Calculated properties

crystal; symmetry; case; theory; cell volume per atom [Å³/atom]; experiment
CrNiSe₂; P3̄m1; -; r2SCAN; 17.0; -
AgCuTa2O6; R32; +1% uniaxial strain along [0001]; PET-OMat-S (machine-learned potential); 11.9; -
GeSi₃; P3m1; +1.6% strain applied along the [0001] axis; r2SCAN; 21.0; -
HfZr₃S₈; I4̄2m; -; MACE-MPA-0 (machine-learned potential); 21.0; -
In₂SiGeO₇; Cm; -; r2SCAN; 12.5; -
AgSn₂; Fm3̄m; -; PBE; 26.2; -
AuIn₂Sb₂; P1̄; -1.5% equibiaxial strain in (001); PBEsol; 24.0; -
TaNbCN; P4/mmm; -; MACE-MPA-0 (machine-learned potential); 11.1; -
BaCa3O4; C2/m; -; PBE+D3(BJ); 15.9; -
Tb4Ni3Bi8; P-4m2; -; PBE; 25.9; -
NiFe; Pmmn; -2% equibiaxial strain in (001); PBEsol; 10.6; unstrained NiFe (P4/mmm): volume 11.49 Å³/atom (diffraction)
Co₂Cu; I4/mcm; -; PET-OMat-S (machine-learned potential); 11.8; -
In2Ga3As5; Imm2; -2.4% biaxial strain in the (001) plane; LDA; 23.7; -
cesium iodide (CsI); Fm3̄m; -; LDA; 52.5; CsI (Pm-3m): volume 47.62 Å³/atom (diffraction)
GdCu; Pm-3m; -; PBEsol; 20.5; volume 21.47 Å³/atom (diffraction)
silicon dioxide (SiO₂); Cmce; -; PBEsol; 17.5; SiO2 (P3121): volume 12.58 Å³/atom (diffraction)